{"formula": "AuPS4", "sg": "C2/c", "xc": "r²SCAN+rVV10", "theoretical minimum vertical gap between the valence and conduction bands [eV]": 1.70}
{"formula": "KAgTe", "sg": "No. 129", "xc": "HSE", "theoretical Eg [eV]": 1.67}
{"formula": "TiMo", "sg": "No. 221", "xc": "r²SCAN+rVV10", "net magnetization [Bohr magnetons per atom]": 0.00}
{"formula": "Li2MoO4", "sg": "Fd-3m", "experiment": "Li2MoO4 (R-3): volume 13.49 Å³/atom (150 K, diffraction)", "xc": "r²SCAN", "volume [Å^3/atom]": 10.6}
{"formula": "TaW2ReB4", "sg": "Pmm2", "xc": "r²SCAN", "volume [Å^3/atom]": 10.5}
{"formula": "W2N3", "sg": "I4/mmm", "xc": "GGA-PBE", "volume [Å^3/atom]": 11.2}
{"formula": "NaPdPt", "sg": "No. 63", "xc": "r²SCAN", "formation energy from the elements [eV per atom]": -0.26}
{"formula": "HgI2", "sg": "Pa-3", "experiment": "HgI2 (tetragonal, P42/nmc): formation enthalpy -105.4 kJ/mol (298 K)", "xc": "vdW-DF3-opt2", "formation energy from the elements [eV per atom]": -0.17}
{"formula": "Li₄MgNi₃O₈", "sg": "No. 166", "xc": "r²SCAN", "volume [Å^3/atom]": 8.3}
{"formula": "TlY₂Cl₇", "sg": "No. 8", "xc": "HSE", "theoretical Eg [eV]": 5.22}
{"formula": "Rb₂LiAlF₆", "sg": "No. 225", "xc": "r²SCAN0", "net magnetization [Bohr magnetons per atom]": 0.00}
{"formula": "K₅Ni₂Sn₆As₆", "sg": "No. 156", "xc": "r²SCAN", "net magnetization [Bohr magnetons per atom]": 0.00}
{"formula": "RbTaS₃", "sg": "No. 36", "xc": "r²SCAN+rVV10", "density [g/cm³]": 4.68, "ΔE vs. competing phases [meV per atom]": -22, "cohesive energy Ec [eV per atom]": 5.01}
{"formula": "RuOF₃", "sg": "No. 5", "xc": "r²SCAN", "density [g/cm³]": 4.68, "ΔE vs. competing phases [meV per atom]": -20, "cohesive energy Ec [eV per atom]": 4.06}
{"formula": "CsPb₂Br₅", "sg": "No. 127", "xc": "HSE", "theoretical minimum vertical gap between the valence and conduction bands [eV]": 4.14}
{"formula": "BaC₄O₄", "sg": "No. 140", "xc": "PBE0", "net magnetization [Bohr magnetons per atom]": 0.00}
{"formula": "Ca₃LaSbTe₃", "sg": "No. 51", "xc": "r²SCAN", "formation energy from the elements [eV per atom]": -1.80}
{"formula": "CaZn₂N₂", "sg": "No. 164", "xc": "r²SCAN", "ion-clamped dielectric constant (r²SCAN)": 7.01}
{"formula": "BiBeCl5", "sg": "C2/m", "xc": "r²SCAN+rVV10", "theoretical Eg [eV]": 3.24}
{"formula": "NbI₃Br", "sg": "No. 5", "xc": "r²SCAN+rVV10", "net magnetization [Bohr magnetons per atom]": 0.00}
{"formula": "K₃BiF₆", "sg": "No. 14", "xc": "r²SCAN+rVV10", "density [g/cm³]": 3.89, "cohesive energy Ec [eV per atom]": 3.93}
{"formula": "Ag3FeCl6", "sg": "P21/c", "xc": "r²SCAN+rVV10", "maximum on-site magnetic moment [Bohr magnetons]": 3.90, "magnetic polarization J [T]": 0.00, "lowest energy among non-FM spin configurations, referenced to FM [meV per magnetic atom]": -19}
{"formula": "CsZn₄P₃", "sg": "No. 166", "xc": "r²SCAN+rVV10", "theoretical Eg [eV]": 0.52}
{"formula": "Rb₂LaSbSe₄", "sg": "No. 8", "xc": "HSE", "theoretical minimum vertical gap between the valence and conduction bands [eV]": 1.80}
{"formula": "Zn2C", "sg": "Fm-3m", "xc": "r²SCAN", "net magnetization [Bohr magnetons per atom]": 0.00}
{"formula": "KCuNiF₆", "sg": "No. 131", "case": "double counting: following, kelvin: 600", "xc": "PBEsol+DMFT at 600 K", "relative DMFT spectral weight of the magnetic ions at the poorer gap edge (taken as 0 for no gap or a gap set by a wide band) [%]": 27}
{"formula": "Sr₂CdP₂", "sg": "No. 36", "xc": "r²SCAN", "density [g/cm³]": 4.28, "ΔE vs. competing phases [meV per atom]": -71, "cohesive energy Ec [eV per atom]": 3.38}
{"formula": "TiNbSe₄", "sg": "No. 160", "xc": "r²SCAN+rVV10", "volume [Å^3/atom]": 22.2}
{"formula": "NaCdIn", "sg": "No. 187", "xc": "the RPA on formation and cohesion (on PBEsol's orbitals)", "RPA cohesive energy [eV per atom]": 1.57}
{"formula": "Mn4Ni3Cu3Si2", "sg": "P-6m2", "xc": "r²SCAN", "density [g/cm³]": 7.19, "ΔE vs. competing phases [meV per atom]": 25, "cohesive energy Ec [eV per atom]": 4.30, "N(EF) [per eV per atom]": 0.33}
{"formula": "ScNi₂Si", "sg": "No. 63", "xc": "r²SCAN", "net magnetization [Bohr magnetons per atom]": 0.00}
{"formula": "CaNi₂Zn₃", "sg": "No. 191", "xc": "r²SCAN", "density [g/cm³]": 6.36, "cohesive energy Ec [eV per atom]": 2.94, "N(EF) [per eV per atom]": 0.502}